Q: What does r2SCAN give for Ti5AlB8 [P63/mmc]?
A: The mean atomic volume is 9.8 Å^3/atom.

Q: What does r2SCAN give for YMg3N3 [P-31m, No. 162]?
A: The ρ_calc is 3.60 g/cm^3, the decomposition energy ΔE_d (compound minus competing phases) is 247 meV/atom and the cohesion energy is 4.35 eV atom⁻¹.

Task: estimate the r2SCAN+D4 result for C32H34BO4N [P1, No. 1].
Answer: computed band-gap energy 2.58 eV

Task: estimate the GW (G0W0@r2SCAN) result for Lu5Y6AgO18 [Cm] (start: r²SCAN).
Answer: computed band-gap energy 2.66 eV

Task: estimate the r2SCAN result for Hf2RuOs [Fm-3m, No. 225].
Answer: shear modulus G 119 GPa and Young's modulus 303 GPa

Q: What does r2SCAN+rVV10 give for a (1 1 0) slab of InAs?
A: The ionisation energy is 5.10 eV.
Experiment gives it an ionisation energy of 5.42 eV ((110) face).

Task: estimate the HSE06 result for BaPb6Cu2S8 [P4_332, No. 212].
Answer: computed minimum direct band gap 1.67 eV

Task: estimate the r2SCAN result for BeAl4B2O10 [Pc, No. 7].
Answer: computed band-gap energy 7.03 eV